DFT results

PET-OMat-S (machine-learned potential) predicts that Rb2K2MgP2 (R-3m) (remark: without LO-TO splitting) has a highest Γ-point phonon frequency of 458 cm^-1. PBEsol gives monoclinic AgCd$_{2}$GaTe$_{4}$ (Pm, No. 6) a bulk modulus of 43 GPa. r2SCAN gives orthorhombic Ge$_{3}$Sn$_{5}$ (Fmm2, No. 42) an atomic volume of 30 Å3/atom. PBEsol predicts that orthorhombic Cu$_{5}$Al$_{6}$ (Immm, No. 71) has a heat of formation of -0.2 eV/atom. LDA gives tetragonal TiCoIrAl (P4$_{2}$22, No. 93) an average DOS within approximately ±0.4 eV of the Fermi level of 0.716 states/eV per atom, a spin polarization ratio near the Fermi energy of 6.50 % and a largest on-site spin moment of 0.636 μB. PBEsol predicts that orthorhombic Sb$_{2}$O$_{5}$ (Cmmm, No. 65) has a heat of formation of -1.2 eV/atom. Experimentally, Sb2O5 (C2/c) has a formation enthalpy of -971.9 kJ/mol (298 K, Barin thermochemical tables). PET-OMAD-S (machine-learned potential) gives orthorhombic Al$_{2}$STe$_{2}$ (Imm2, No. 44) a Hill-averaged shear modulus G$_{H}$ of 17.80 GPa, a Young's modulus E in the Hill approximation of 43.10 GPa, a ν$_{VRH}$ of 0.211, a longitudinal sound speed in the polycrystalline material of 3.474 km/s, a polycrystalline transverse sound velocity of 2.103 km/s and a Debye temperature derived from elastic moduli of 227.5 K. HSE06+BSE gives monoclinic K$_{3}$GaH$_{2}$F$_{4}$ (C2/m, No. 12) a lowest direct exciton binding energy of 1.794 eV, an E$_{opt}$ (first bright exciton) of 5.428 eV and a real part of the complex refractive index at 589 nm with excitonic effects of 1.591. PBEsol gives tetragonal MgAg$_{2}$SiTe$_{4}$ (I-42m, No. 121) (-1.5% uniaxial strain along [110]) a calculated minimum direct band gap of 0.520 eV. LDA predicts that orthorhombic CrCo (Pnma, No. 62) has a calculated E$_{g}$ of 0.0 eV. LDA predicts that trigonal VSn$_{2}$Pt$_{2}$S$_{10}$ (P-3m1, No. 164) (remark: doubtful: it includes the strain energy of another functional's geometry) has a heat of formation of -0.6 eV/atom. HSE06 gives titanite-type CaGe$_{2}$O$_{5}$ (C2/c, No. 15) (at 8 GPa) a calculated minimum direct band gap of 5.127 eV and a median optical transition energy E$_{med}$ of 12.55 eV. mBEEF predicts that rhombohedral In$_{2}$Ga$_{2}$PSb$_{3}$ (R3m, No. 160) (remark: doubtful: it includes the strain energy of another functional's geometry) has a heat of formation of -0.2 eV/atom. EAM (force field) predicts that MoWPt4 (C2/m) (-0.8% biaxial strain in the (100) plane) has an energy relative to the unstrained structure of 1.624 meV/atom and a ⟨σ$_{∥}$⟩ (tension positive) of -2.118 GPa. PBEsol gives La2Hf2O7 (C2/m) a Hill-averaged shear modulus G$_{H}$ of 24.74 GPa, a Young's modulus E in the Hill approximation of 68.95 GPa, a ν$_{VRH}$ of 0.393, a longitudinal sound speed in the polycrystalline material of 4.699 km/s and a polycrystalline transverse sound velocity of 1.970 km/s. PET-OMat-S (machine-learned potential) predicts that monoclinic SrPb$_{5}$Se$_{6}$ (C2/m, No. 12) has an atomic volume of 30 Å3/atom. HSE06 gives NaGaTe2 (P-4m2) ((001) plane strained biaxially by -1%) an atomic volume of 34 Å3/atom. r2SCAN gives cubic K$_{2}$SnBr$_{6}$ (Fm-3m, No. 225) (on the lattice of K2SnCl6) a calculated E$_{g}$ of 1.2 eV. LDA predicts that N2O (Pnma) (at 6 GPa) (remark: doubtful) has a conduction-band effective mass of 3.55 m_e. HSE06 predicts that cubic TiMnPtIn (F-43m, No. 216) (remark: doubtful) has a calculated E$_{g}$ of 0.0 eV. LDA gives monoclinic C$_{6}$H$_{6}$S$_{4}$ (P2$_{1}$, No. 4) (remark: doubtful: it includes the strain energy of another functional's geometry) a heat of formation of 0.1 eV/atom. LDA gives cubic TaW$_{2}$Co (Fm-3m, No. 225) (remark: not the ground state; doubtful: it includes the strain energy of another functional's geometry) a heat of formation of 0.2 eV/atom. revTPSS predicts that tetragonal TiNbGa$_{2}$As$_{2}$ (P4mm, No. 99) has a calculated E$_{g}$ of 0.0 eV. r2SCAN predicts that Ta2NbW5 (Cmmm) has an atomic volume of 17 Å3/atom. HSE06 gives trigonal In$_{2}$Al$_{4}$As$_{5}$Bi (P3m1, No. 156) (-0.75% biaxial strain in the (0001) plane) a calculated E$_{g}$ of 0.5 eV. MS2 predicts that Y3PbC (Pm-3m) has an average DOS within approximately ±0.2 eV of the Fermi level of 0.471 states/eV per atom. PBE0 gives monoclinic C$_{3}$H$_{5}$ClN$_{2}$S (P2$_{1}$/c, No. 14) a calculated minimum direct band gap of 6.185 eV. r2SCAN predicts that Y2SiCrO8 (I-4) (at 6 GPa) has a median optical transition energy E$_{med}$ of 5.001 eV. HSE06 gives hexagonal YSi$_{2}$ (-2% uniaxial strain along [0001]) a calculated E$_{g}$ of 0.0 eV. Experimentally, unstrained YSi2 (phase not stated) has a band gap of 0 eV (metallic, no gap). HSE06 gives tetragonal UPdAs$_{2}$ (P4/nmm, No. 129) (remark: doubtful: it includes the strain energy of another functional's geometry) a heat of formation of -1.0 eV/atom. GW (G0W0 from r2SCAN) predicts that tetragonal MgMnSe$_{2}$ (P-4m2, No. 115) (-1% biaxial strain in the (001) plane) has a calculated E$_{g}$ of 2.7 eV. LDA gives GeSb2Se2Te2 (R-3m) a min. optical phonon freq. at Γ (imag. as negative) of -78.55 cm^-1.